Compound & Symmetry & System & experiment & Functional & Remark & Theoretical band gap [eV] \\
\hline
BaCa$_3$Te$_4$ & P4/mmm, No. 123 & pressure: 2 GPa & - & DFT-PBEsol & - & 1.14 \\
NaSiH & P2$_1$/m, No. 11 & - & - & hybrid DFT (HSE06) & - & 0.99 \\
RhAsSe & P2$_1$3, No. 198 & pressure: 20 GPa & - & rev-vdW-DF2 & - & 1.06 \\
Lu$_3$YO$_6$ & P3m1, No. 156 & - & - & optB88-vdW & - & 4.14 \\
LiCa2NS & P4/mmm & - & - & r2SCAN+D3(BJ) & - & 1.33 \\
Ge$_2$SiN$_4$ & Imma, No. 74 & -2.25% (001) biaxial strain & - & hybrid DFT (HSE06) & - & 3.59 \\
W2NbMo & P-1 & - & - & r2SCAN+SOC & - & 0.00 \\
AgCuNiSnTe$_4$ & I$\bar{4}$, No. 82 & - & - & DFT (LDA) & - & 0.00 \\
In$_2$S$_3$ & C2/m, No. 12 & +2% (001) biaxial strain & unstrained In2S3 (β, I41/amd): band gap = 2.1 eV (indirect) & CAM-B3LYP+SOC & - & 4.32 \\
LaAlB2O6 & R-3 & - & - & r2SCAN+D3(BJ)-ATM & - & 5.27 \\
MoTe$_2$ & Pnnm, No. 58 & - & MoTe2 (2H, P63/mmc): band gap = 0.88 eV (300 K, infrared measurement at ambient conditions) & DFT (r2SCAN) & - & 0.00 \\
AlN & F-43m & +2.25% shear strain between [110] and [001] & unstrained AlN (zincblende, F-43m): band gap = 5.4 eV (indirect) & hybrid DFT (HSE06) & - & 4.53 \\
arsenopyrite-type IrN$_2$ & - & +1.5% [100] uniaxial strain, lateral dimensions fixed & - & hybrid DFT (HSE06) & - & 1.17 \\
In$_5$N$_2$P$_2$As & Imm2, No. 44 & - & - & DFT (r2SCAN) & - & 0.00 \\
Sn3SiO8 & Immm & - & - & r2SCAN+rVV10 & - & 2.29 \\
Y$_3$ScC$_2$ & R$\bar{3}$m, No. 166 & - & - & HSE12s & - & 0.00 \\
W2IrCo & P4/mmm & on the lattice of W2IrRh & - & hybrid DFT (HSE06) & - & 0.00 \\
Cd$_2$Hg$_2$ZnS$_5$ & R3m, No. 160 & -1.5% (0001) biaxial strain & - & DFT-PBEsol & - & 0.16 \\
BaGe2F6 & Immm & - & - & hybrid DFT (HSE06) & - & 4.57 \\
LaYO$_3$ & P2/m, No. 10 & - & - & hybrid DFT (HSE06) & - & 5.20 \\
HfTa2Ru3 & P4/mmm & on the lattice of HfZr2Ru3 & - & hybrid DFT (HSE06) & - & 0.00 \\
TiTaC$_2$ & P4mm, No. 99 & - & - & hybrid DFT (HSE06) & - & 0.00 \\
In$_4$Se$_5$S & Cm, No. 8 & under uniaxial strain of -1.2% in the [010] direction & - & r2SCAN+D3(BJ) & - & 0.98 \\
SrCaBr$_2$ & R$\bar{3}$m, No. 166 & under uniaxial strain of +3% in the [1$\bar{1}$00] direction & - & hybrid DFT (HSE06) & - & 0.00 \\
Sr2AgMg & Amm2 & - & - & HSEsol & - & 0.00 \\
BaSe$_2$ & I4/mcm, No. 140 & - & - & DFT-PBEsol & - & 0.65 \\
SrAlInSnO$_6$ & R3, No. 146 & (11$\bar{2}$0) biaxial strain, ε$_∥$ = +2%, ε$_⊥$ = 0 & - & hybrid DFT (HSE06) & - & 4.26 \\
CsK$_2$BiF$_6$ & R3, No. 146 & pressure: 3 GPa & - & GW (G0W0 from r2SCAN) & - & 7.72 \\
K$_2$PdF$_6$ & P$\bar{3}$m1, No. 164 & - & - & hybrid DFT (HSE06) & - & 4.56 \\
Mg2Hg2STe3 & Pmm2 & - & - & rVV10+SOC & doubtful: the gap is so narrow that the bands may be crossed or inverted & 0.09 \\
Pr$_2$Sn$_2$O$_5$S$_2$ & I4/mmm, No. 139 & - & - & DFT-PBEsol & - & 0.00 \\
In2GaAs2Sb & P3m1 & -0.8% uniaxial strain along [0001] & - & optB86b-vdW & - & 0.00 \\